First-principles data

MgScCuZn [F-43m] | SevenNet-l3i5 (machine-learned potential) | lowest optical phonon frequency at Γ (imaginary shown as negative) 104.8 cm^-1
Zr₆NiGa₂ [P6̄2m] | PET-MAD-S 1.6 (machine-learned potential) (remark: without LO-TO splitting) | highest Γ-point phonon frequency 215 cm^-1
Ag2In [Pmmn] | AM05+SOC (remark: doubtful: it includes the strain energy of another functional's geometry) | formation energy per atom -0.04 eV per atom
MoV2S6 [R-3], on the lattice of MoSn2S6 | rVV10 (remark: without LO-TO splitting) | highest Γ-point phonon frequency 293 cm^-1
Y₆Co₄NiPd [I4/mmm], -2.4% uniaxial strain along [100] | r²SCAN | V/N 19.5 Å³ per atom
NaLuO₂ [P6₃/mmc], +2% uniaxial strain along [1-100], other dimensions held | PBEsol (remark: without LO-TO splitting) | highest Γ-point phonon frequency 495 cm^-1
Mn2F3I [Cm] | DD-RSH-CAM (remark: not the ground state) | computed electronic band gap 5.92 eV
KLiAl₂Si₂ [P4mm] | LDA | N(E) within ~0.2 eV of EF 0.153 states/eV per atom
CaMgGa₂Al [F222] | PET-MAD-S 1.6 (machine-learned potential) | V/N 20.9 Å³ per atom
2H-MoTe2 [P63/mmc], -2% biaxial strain in the (0001) plane | DD-r2SCANH | computed direct gap Eg,dir 1.526 eV [observed: unstrained MoTe2 (P63/mmc): smallest direct gap = 1.06 eV (spectroscopic ellipsometry)]
KMgCuSe2 [P2/c] | PBEsol | lowest optical phonon frequency at Γ (imaginary shown as negative) -49.21 cm^-1 | one-third of the trace of the high-frequency dielectric tensor 5.028 | static refractive index n(0) averaged over directions 2.242
Ti₂N₂O [I4/mmm] | MN15 | computed electronic band gap 3.35 eV
full-Heusler NbFe₂Al, +2% biaxial strain in the (110) plane | LC-ωPBE | V/N 12.5 Å³ per atom
NaCuC₂ [P4/mmm] | LDA | formation energy per atom 0.47 eV per atom
NaMgBN2 [I-4m2] | HSE06 | computed electronic band gap 3.06 eV
Rb₂CdZnF₆ [Fm3̄m] | GAM | CBM effective mass 0.45 m_0
ScInN₂ [I4₁/amd] | r²SCAN | formation energy per atom -1.04 eV per atom
Au₃In [Pmmn] | r2SCAN+SOC | N(E) within ~0.2 eV of EF 0.295 states/eV per atom
Sc2ZrAuCu2Al3 [Amm2] | AM05 | formation energy per atom -0.51 eV per atom
AuCuF₆ [R3̄], +1.5% shear strain between [0001] and [11-20] | LDA (remark: doubtful: the gap is so narrow that the bands may be crossed or inverted) | computed direct gap Eg,dir 0.320 eV
BaSr₃Mg₂P₄ [Cm] | r²SCAN | total (electronic + ionic) dielectric constant 14.5
CdHgZnTe3 [Cm] | PET-OMat-S (machine-learned potential) | V/N 34.1 Å³ per atom
Ba₂La₂O₂Se₃ [C2/m] | HSE06 | elastic Debye temperature θD 216.2 K
TiNb₂ [Cmmm] | r²SCAN | N(E) within ~0.2 eV of EF 1.517 states/eV per atom
Sr₂AgAl [Fm3̄m] | revTPSS | formation energy per atom -0.08 eV per atom
Rh₂PdZn₃ [P4/mmm], at 8 GPa | r2SCAN+D3(BJ)-ATM | V/N 12.9 Å³ per atom
Sr₂ScNbO₆ [C2/m], +3.6% shear strain between [001] and [010] | r²SCAN | computed direct gap Eg,dir 3.562 eV
Zr₂TeSe₆ [C2/m] | HSE06 (remark: doubtful: it includes the strain energy of another functional's geometry) | formation energy per atom -1.00 eV per atom
GaCu₃ [Pm3̄m] | mBEEF | formation energy per atom -0.15 eV per atom
SrMgAuGa [R3m] | HSE06 (remark: doubtful) | mean carrier speed at the Fermi energy 5.725 10⁵ m/s
Cs₂SnCl₂I₂ [I4/mmm] | HISS+SOC | computed direct gap Eg,dir 2.108 eV | hole effective mass mh* harmonically averaged over directions 0.288 m_0 | G_VRH 6.38 GPa | Hill-averaged Young's modulus 16.67 GPa | second-order elastic constant C11 36.15 GPa | second-order elastic constant C12 9.37 GPa [observed: optical gap = 2.62 eV]
corundum-type In₂O₃ [R3̄c], +1.5% biaxial strain in the (11-20) plane | r²SCAN | relative change in the (112̄0) interplanar spacing -1.398 %